C2H8N2O3Pt (P212121): calculated and measured properties

Volume: experiment: 9.04 Å³/atom (298 K, diffraction) | calculated: r2SCAN+rVV10 8.59 Å³/atom